Simulation summary

ScPdIn [P-62m] was studied in r²SCAN, where its incompressibility equals 105 GPa.
Yb3Tl [Pm-3m, No. 221] was studied in r²SCAN, where its largest atom-resolved magnetic moment equals 0.19 μ_B, its magnetization equals 0.07 T, its abs(P(EF)) equals 67 % and its energy advantage of parallel spin alignment over the best alternative arrangement equals 4 meV per magnetic atom.
SiAs2 [Pnnm, No. 58] was studied in r²SCAN+rVV10, where its ΔEf equals 0.04 eV/atom. When SiAs2 (Pbam) is measured, the formation enthalpy is -11.1 kJ/mol (298 K, direct synthesis drop calorimetry).
Within r²SCAN, ThIrAl [Pnma, No. 62] is found to have a net magnetic moment μ of 0.00 Bohr magnetons per atom.
Within r²SCAN, CsAs2F7 [Fmm2] is found to have a ΔEf of -2.45 eV/atom.
Ti4Nb3Ga [R-3m] was studied in PBE, where its incompressibility equals 130 GPa.
Within r²SCAN, IrInSn [Fddd] is found to have an atomic volume of 20.1 Å^3/atom.
TaNSe [P4/nmm] was studied in r²SCAN+rVV10, where its mass per unit volume equals 9.28 g/cm3 and its E_coh equals 6.27 eV/atom.
Th7Ru3 [P6_3mc, No. 186] was studied in r²SCAN, where its incompressibility equals 78 GPa.
Within r²SCAN+rVV10, Na2AgTaS4 [I-4, No. 82] is found to have a net magnetic moment μ of 0.00 Bohr magnetons per atom.
CdUO4 [R-3m] was studied in r²SCAN, where its calculated Eg^dir equals 2.50 eV.
Cs3CuCoO5 [C2/m, No. 12] was studied in PBEsol, where its net magnetic moment μ equals 0.00 Bohr magnetons per atom.
TmCuSn [F-43m, No. 216] was studied in PBE, where its atomic volume equals 22.0 Å^3/atom.
Within r²SCAN, Tl4BaSI4 [I4/mmm] is found to have a ΔEf of -1.04 eV/atom.
Within r²SCAN, ordered K0.5Li0.5MnP [P4/nmm, No. 129] is found to have an atomic volume of 19.5 Å^3/atom.
RbThF5 [Cmcm, No. 63] was studied in r²SCAN, where its ΔEf equals -4.03 eV/atom.